Task: estimate the HSE06 result for Y3Sc2Ga3O12 garnet.
Answer: theoretical min. direct gap 5.51 eV

Task: estimate the HSE06 result for Bi2GeTeO8 in C2.
Answer: theoretical min. direct gap 3.80 eV and theoretical band-gap energy (incl. SOC) 3.40 eV

Q: What does HSE06+D3 give for CsBe2Al2SbTe4 in P-42_1m?
A: The theoretical min. direct gap is 2.00 eV, the theoretical band-gap energy (incl. SOC) is 1.77 eV, the theoretical density is 5.02 g/cc and the signed distance to the hull of all other phases (positive above) is 51 meV/atom.

Q: What does HSE06 give for KBaSb in F-43m?
A: The theoretical min. direct gap is 1.94 eV and the theoretical band-gap energy (incl. SOC) is 1.69 eV.

Q: What does HSE06 give for Li2BeGaAlS5 in C2?
A: The theoretical min. direct gap is 4.36 eV.

Task: estimate the r2SCAN+U+rVV10 result for RbFe(SeO3)2 in R-3.
Answer: theoretical min. direct gap 2.15 eV

Q: What does HSE06 give for Ca2LaMg2Si2O8(AsO4) in I4_1/acd?
A: The theoretical min. direct gap is 5.04 eV.

Q: What does HSE06 give for W3TeSe5 in P-62m?
A: The theoretical min. direct gap is 1.47 eV and the theoretical band-gap energy (incl. SOC) is 1.20 eV.

Task: estimate the HSE06 result for Na6WN4 in P4_2/nmc.
Answer: theoretical min. direct gap 2.42 eV and theoretical band-gap energy (incl. SOC) 2.42 eV

Task: estimate the HSE06+D3 result for NbW2Se2S3Cl in Pm.
Answer: theoretical min. direct gap 1.51 eV

Q: What does HSE06 give for Sr5Ta4O15 in P-3m1?
A: The theoretical min. direct gap is 4.51 eV.
As measured, Sr5Ta4O15 (P-3m1) has a band gap of 4.75 eV (hexagonal, powder).

Task: estimate the r2SCAN result for Bi7Ta3O18 in P1.
Answer: theoretical min. direct gap 3.16 eV

Task: estimate the HSE06 result for In3AlSeS5 in P31.
Answer: theoretical min. direct gap 2.85 eV, theoretical band-gap energy (incl. SOC) 2.78 eV, theoretical density 3.90 g/cc and signed distance to the hull of all other phases (positive above) 19 meV/atom

Q: What does HSE06 give for Al6C3N2 in R-3m?
A: The theoretical min. direct gap is 1.23 eV.

Q: What does HSE06 give for AuHf2(PO4)3 in R-3c?
A: The theoretical min. direct gap is 4.03 eV and the theoretical band-gap energy (incl. SOC) is 3.71 eV.

Task: estimate the HSE06 result for GaAs in Pnnm.
Answer: theoretical min. direct gap 1.35 eV and theoretical band-gap energy (incl. SOC) 1.25 eV
Experiment gives GaAs (cubic, F-43m) a band gap of 1.42 eV (direct). Experiment gives GaAs (sphalerite, F-43m) a band gap of 1.42 eV (298 K).

Q: What does HSE06 give for ZrSn2O6 in P4_2/mnm?
A: The theoretical min. direct gap is 4.35 eV, the theoretical band-gap energy (incl. SOC) is 4.35 eV, the theoretical density is 6.37 g/cc and the signed distance to the hull of all other phases (positive above) is 43 meV/atom.

Q: What does HSE06 give for TeO2 in C2/c?
A: The theoretical min. direct gap is 3.77 eV.
Experimentally, TeO2 (alpha-TeO2 (paratellurite), P41212) has a smallest direct gap of 3.79 eV (powder, diffuse reflectance spectroscopy).

Q: What does HSE06 give for Hg3IrBr9 in P-3?
A: The theoretical min. direct gap is 2.74 eV and the theoretical band-gap energy (incl. SOC) is 2.51 eV.

Q: What does HSE06 give for K6OS2 in P-62m?
A: The theoretical min. direct gap is 3.06 eV.

Task: estimate the HSE06 result for Sr2CaTi3O9 in P4/mmm.
Answer: theoretical min. direct gap 3.78 eV and theoretical band-gap energy (incl. SOC) 3.34 eV

Task: estimate the HSE06 result for AgAl3AsPS2 in Pmc21.
Answer: theoretical min. direct gap 2.72 eV

Q: What does HSE06 give for La2BeO4 in I4/mmm?
A: The theoretical min. direct gap is 3.78 eV and the theoretical band-gap energy (incl. SOC) is 3.43 eV.

Q: What does HSE06 give for BeSnP2 in Pna2_1?
A: The theoretical min. direct gap is 1.58 eV and the theoretical band-gap energy (incl. SOC) is 1.47 eV.